First-principles data

Mn2Pd5Cu [I4/mmm]
functional: GAM
net spin moment: 1.17 μB/atom

C4H10Cl2N10Zn [C2/c]
functional: HSE06+D3
calculated band gap E_g: 5.78 eV

Ga2 Mg1 S2 Se2 [#1]
functional: PET-OMat-S (machine-learned potential)
formation energy from the elements: -0.84 eV/atom

Hf2 O8 Ti1 V1 [#21], +1% (100) biaxial strain
functional: r2SCAN meta-GGA
net spin moment: 0.08 μB/atom

B3 In1 N2 P2 [#25], -3% (010) biaxial strain
functional: mBJ
power reflection coefficient at 589 nm: 30.02 %
real part of the complex refractive index at 589 nm: 2.992
extinction coefficient at 589 nm: 1.080
real part of the complex refractive index at 193 nm: 2.118
extinction coefficient at 193 nm: 1.051

GaAl5As6 [Pmm2], +1.2% biaxial strain in the (001) plane
functional: GGA-PBEsol
remark: doubtful
orientationally averaged electronic relative permittivity ε_r,∞: 10.31
isotropically averaged refractive index n(λ → ∞): 3.212

Au3 Ca2 Ga1 [#166]
functional: HSE06 hybrid DFT
remark: without LO-TO splitting
ω_max(Γ): 212 cm^-1

Hg2 Pb1 Te4 Zn1 [#160]
functional: GW (G₀W₀@r2SCAN)
calculated band gap E_g: 0.73 eV

Fe2 Nb3 W1 [#123]
functional: TM
density of states N(E) averaged over approximately E_F ± 0.2 eV: 0.872 states/eV per atom
spin polarisation of the electronic states near the Fermi level: 27.77 %
largest on-site spin moment: 1.242 Bohr magnetons

C22H12N2O2S [P-1], at 1 GPa
functional: PBEsol+D3(BJ)
remark: doubtful
hole effective mass (harmonic mean over directions): 5.613 m₀

C5H9Cl4Hg2NO2 [P1]
functional: rVV10
remark: doubtful: the cell isn't fully relaxed
electron band mass: 0.98 m₀

InGaAlN3 [I4mm]
functional: r2SCAN-L
hole effective mass (harmonic mean over directions): 0.749 m₀

As3 Pb1 Pd4 Sr2 [#115]
functional: optB88-vdW
density of states N(E) averaged over approximately E_F ± 0.2 eV: 0.558 states/eV per atom

As3 Sb1 Se6 [#11], +0.8% [100] uniaxial strain
functional: HSE06+D3
unit-cell parameter a: 11.67 Å
b-axis length: 3.785 Å
c: 12.11 Å
calculated density: 5.357 g/cc
average nearest-neighbor distance: 2.496 Å
minimum first-shell distance around Sb: 2.648 Å

P1 S4 Sb3 Tl4 [#8]
functional: BEEF-vdW
remark: doubtful: it includes the strain energy of another functional's geometry
formation energy from the elements: -0.17 eV/atom

Hf1 N2 Ti3 [#99], +1.5% [001] uniaxial strain
functional: r2SCAN meta-GGA
cell volume per atom: 13.1 A^3/atom

Hf1 Nb1 Sn1 Ti1 [#99]
functional: GGA-PBEsol
cell volume per atom: 18.9 A^3/atom

V3PdCu [I4mm], -1.5% biaxial strain in the (001) plane
functional: GGA-PBEsol
density of states N(E) averaged over approximately E_F ± 0.2 eV: 0.906 states/eV per atom
strain energy: 4.622 meV per atom
average in-plane stress (tensile positive): -3.424 GPa

C8H8N2Se2 [#15], under 3 GPa pressure
functional: r2SCAN+D3(BJ)
calculated lowest direct band-gap energy E_dir: 1.271 eV

C4H9N [#14], applied [100]–[010] shear of +6.75%
functional: rVV10
remark: doubtful: the cell may not be fully relaxed
calculated band gap E_g: 3.92 eV

Cu8 V1 [#139], +4.5% [001] uniaxial strain
functional: r2SCAN meta-GGA
remark: not the ground state
calculated band gap E_g: 0.00 eV

F3 N1 S1 [#62], under 4 GPa pressure
functional: DD-PBE0
calculated band gap E_g: 9.09 eV

Ca3 Cl2 Fe2 O4 [#139], lattice fixed to that of Sr3Fe2O4Cl2
functional: HSE06 hybrid DFT
density of states N(E) averaged over approximately E_F ± 0.4 eV: 0.074 states/eV per atom
spin polarisation of the electronic states near the Fermi level: -99.99 %
largest on-site spin moment: 3.704 Bohr magnetons

Al3 Co4 W1 [#139]
functional: HSE06 hybrid DFT
remark: doubtful: it includes the strain energy of another functional's geometry
formation energy from the elements: -0.38 eV/atom

LaMnAl6 [P4/mmm]
functional: r2SCAN meta-GGA
polycrystalline P-wave velocity: 5.964 km s⁻¹
v_t (polycrystal): 3.354 km s⁻¹
Debye temperature Θ_D from the average sound velocity: 412.1 K

delafossite ScCuO2 [#166], +4.5% (11-20) biaxial strain
functional: HSE06 hybrid DFT
unit-cell parameter a: 3.317 Å
c: 17.88 Å
calculated density: 4.266 g/cc
average nearest-neighbor distance: 1.967 Å
minimum first-shell distance around O: 1.910 Å
d_max from O to its first coordination shell: 1.910 Å
experimental value: unstrained ScCuO2 (3-layer polytype, R-3m): a = 3.216, c = 17.089 Å (diffraction)

2H-aluminum phosphide
functional: GGA-PBEsol
remark: without LO-TO splitting
ω_max(Γ): 434 cm^-1

Cu1 Ga2 P1 S2 [#119]
functional: r2SCAN meta-GGA
hole effective mass (harmonic mean over directions): 0.406 m₀

Cd2Hg4Se3Te3 [P3m1]
functional: r2SCAN meta-GGA
remark: without LO-TO splitting
ω_max(Γ): 179 cm^-1

LaPd4Al [Cmmm]
functional: PET-OMat-S (machine-learned potential)
VRH shear modulus G: 41.59 GPa
Hill Young's modulus E_H: 111.7 GPa
isotropic Poisson ratio (VRH): 0.342
polycrystalline P-wave velocity: 4.432 km s⁻¹
v_t (polycrystal): 2.170 km s⁻¹
Debye temperature Θ_D from the average sound velocity: 274.1 K

HgZnSn2Sb4 [Ama2]
functional: r2SCANh
remark: doubtful: it includes the strain energy of another functional's geometry
total-energy difference E − E(ordered I-4): 26.27 meV per atom

Co1 Ni5 Pd1 Pt1 [#123], +1% [110] uniaxial strain
functional: EAM (force field)
cell volume per atom: 11.9 A^3/atom